{"compound": "Co₁₁ZnO₁₆", "space_group": "P4̄m2", "method": "PBE+U", "atomic volume [Å^3/atom]": 9.6}
{"compound": "ScTiC₂", "space_group": "R3̄m", "system": "-1% uniaxial strain parallel to [0001]", "method": "DFT (PBE)", "atomic volume [Å^3/atom]": 11.4}
{"compound": "Hf2ZrTiSe8", "space_group": "P-42m", "method": "SevenNet-l3i5 (machine-learned potential)", "atomic volume [Å^3/atom]": 23.7}
{"compound": "Pt₅CoSi₂Ge", "space_group": "Pm", "system": "(001) in-plane biaxial strain of -1%", "method": "DFT (PBEsol)", "atomic volume [Å^3/atom]": 14.0}
{"compound": "FeCo₂Pt", "space_group": "Pmm2", "method": "DFT (PBEsol)", "atomic volume [Å^3/atom]": 11.9}
{"compound": "Au₃CuSn₄", "space_group": "P2/m", "system": "-1.5% uniaxial strain parallel to [001]", "method": "DFT (PBEsol)", "atomic volume [Å^3/atom]": 21.4}
{"compound": "TiTa3Co8", "space_group": "P-4m2", "system": "-3% biaxial strain in the (001) plane", "method": "EAM (force field)", "atomic volume [Å^3/atom]": 12.7}
{"compound": "CuAu-ordered Ga2SbAs", "space_group": "P-4m2", "system": "-0.5% biaxial strain in the (001) plane", "method": "r2SCAN+SOC", "atomic volume [Å^3/atom]": 25.6}
{"compound": "Ta₂O₅", "space_group": "Pmmn", "system": "(001) in-plane biaxial strain of +1%", "experiment": "unstrained Ta2O5 (Pmmm): volume = 12.73 Å³/atom (diffraction)", "method": "PET-OMAD-S (machine-learned potential)", "atomic volume [Å^3/atom]": 14.0}
{"compound": "Al₂InGaO₆", "space_group": "P3̄m1", "system": "+1.5% uniaxial strain parallel to [0001]", "method": "CHGNet 0.3.0 (machine-learned potential)", "atomic volume [Å^3/atom]": 10.6}
{"compound": "V₉Zr", "space_group": "P6̄m2", "method": "PET-MAD-S 1.6 (machine-learned potential)", "atomic volume [Å^3/atom]": 14.6}
{"compound": "Sn₂CSi₅", "space_group": "Cmm2", "system": "2 GPa", "method": "r2SCAN meta-GGA", "atomic volume [Å^3/atom]": 20.0}